Computed values

At the r2SCAN0 level, sulvanite Cu3NbSe4 (P-43m) (on the r2SCAN structure) shows a calculated band gap E<sub>g</sub> of 3.03 eV. As measured, it has a band gap of 2.14 eV (powder, optical absorption). According to r2SCAN meta-GGA, Ca2AlTaO6 (P21/c) has a calculated band gap E<sub>g</sub> of 4.77 eV. At the LAK level, Magnéli phase tetratitanium heptaoxide (at the r2SCAN+U geometry) shows a calculated band gap E<sub>g</sub> of 0.26 eV. In experiments on Ti4O7 (phase not stated), the optical gap is 0.25 eV (low-temperature phase, absorption onset near 5 um, optical absorption onset). According to HSEsol, lanthanum zirconium oxide (La<sub>2</sub>Zr<sub>2</sub>O<sub>7</sub>) (#227) has a calculated band gap E<sub>g</sub> of 5.57 eV.